At the CHGNet 0.3.0 (machine-learned potential) level, LaFeLu2O6 (Amm2) shows a volume per atom of 13.3 Å3/atom. According to r2SCAN meta-GGA, La3NbO7 (Cmcm) (+1.2% uniaxial strain along [100]) has a harmonic mean of the directional hole effective masses of 2.040 m0, an E(ε) − E(0) of 1.131 meV/atom and an axial stress under uniaxial loading (tensile positive) of 2.143 GPa. At the GGA-PBEsol level, tetragonal InGa2B2As5 (I-4m2, tetragonal) shows a volumetric mass density of 5.489 g/cm³, a mean NN distance of 2.284 Å, a unit-cell parameter a of 3.755 Å, a unit-cell parameter c of 27.92 Å and an average distance from the As site to the atoms in its nearest-neighbour shell of 2.292 Å. According to mBJ, tetragonal SrPbTi2O6 (P4/mmm, tetragonal) ((001) plane strained biaxially by +2.25%) (remark: doubtful) has a harmonic mean of the directional hole effective masses of 1.944 m0. At the r²SCAN+rVV10 level, orthorhombic PbCaZr2O6 (Cmmm, orthorhombic) shows a transverse sound velocity v_t of the polycrystalline aggregate of 3.754 km s⁻¹ and an elastic Debye temperature θ_D of 521.0 K. According to GGA-PBE, orthorhombic Mg7SiN6 (Ibam, orthorhombic) (+1.6% biaxial strain in (001), no Poisson relaxation) has a mean NN distance of 2.009 Å, a distance from nitrogen to the closest atom in its first coordination shell of 1.774 Å and a longest N–neighbour distance in the first coordination sphere of 2.259 Å. According to GGA-PBE, rhombohedral Rb4PtPdF12 (R-3m, rhombohedral) has a volume per atom of 19.1 Å3/atom. According to GGA-PBEsol, rhombohedral LiNbBr6 (R-3, rhombohedral) has a formation enthalpy of -1.18 eV/atom. According to rev-vdW-DF2, a sheet of Hf3S5Se (+1.5% biaxial strain in its plane) has a lowest zone-centre optic mode frequency (negative when imaginary) of 49.20 cm⁻¹. At the DFT-LDA level, RbScO2 (P63/mmc) shows a conduction-band effective mass of 0.61 m0. At the r2SCAN meta-GGA level, cubic Sn5C3 (P-43m, cubic) shows a DOS within ~0.2 eV of E_F of 0.218 states/eV per atom. In the lab, MnSnO3 (R-3) at ambient pressure shows a volume of 12.02 Å³/atom (diffraction). At the SevenNet-0 (machine-learned potential) level, ilmenite-type manganese metastannate (pressurized to 9 GPa) shows a volume per atom of 11.8 Å3/atom. In experiments on Ge (Fd-3m), the volume is 22.63 Å³/atom (diffraction). At the AM05 level, R8 germanium shows a volume per atom of 20.5 Å3/atom. According to DFT-LDA, orthorhombic sodium lanthanum titanate (NaLaTi2O6) (Amm2, orthorhombic) (remark: doubtful: it includes the strain energy of another functional's geometry) has a formation enthalpy of -3.42 eV/atom. According to GGA-PBEsol, tetragonal In2GaBAs4 (I-4, tetragonal) ((100) plane strained biaxially by +1%) has a conduction-band effective mass of 0.03 m0. At the DFT-LDA level, rhombohedral Ga4AlP5 (R3m, rhombohedral) shows a calculated minimum direct band gap of 1.742 eV. At the WC level, wurtzite MgS (P63mc) shows a harmonic mean of the directional hole effective masses of 0.680 m0. According to GGA-PBE, monoclinic RuV2NbO8 (Cm, monoclinic) (uniaxially strained by +1.5% along [001]) has a DOS within ~0.4 eV of E_F of 0.330 states/eV per atom, a spin polarisation in the vicinity of the Fermi level of 49.83 % and a maximum local spin moment of 0.813 μ_B. At the SCAN level, WSnC2 (P3m1) (remark: doubtful: it includes the strain energy of another functional's geometry) shows a formation enthalpy of 0.90 eV/atom. According to PBE+D3(BJ), monoclinic BiSb3Se4Te2 (Pm, monoclinic) has a calculated band-gap energy of 0.25 eV. At the GGA-PBE level, Pb2SnTiO6 (Pmm2) (+4.5% shear strain between [100] and [010]) shows an E(ε) − E(0) of 7.290 meV/atom and a shear component of the stress tensor of 3.484 GPa. According to DFT-LDA, FeCoB2 (P21/m) (+1% uniaxial strain along [100]) has a DOS within ~0.2 eV of E_F of 0.644 states/eV per atom, a spin polarisation in the vicinity of the Fermi level of -68.62 % and a maximum local spin moment of 1.195 μ_B. Experimentally, unstrained MnPd2Ge (L2_1, Fm-3m) has a saturation moment per atom of 0.8 μB (additional phase present). According to GGA-PBEsol, cubic MnPd2Ge (Fm-3m, cubic) (lattice parameters set to MnCo2Ge values) has a net spin moment of 0.87 μ_B/atom. According to r2SCAN meta-GGA, W3Ti2 (Fmmm) has a DOS within ~0.2 eV of E_F of 1.091 states/eV per atom.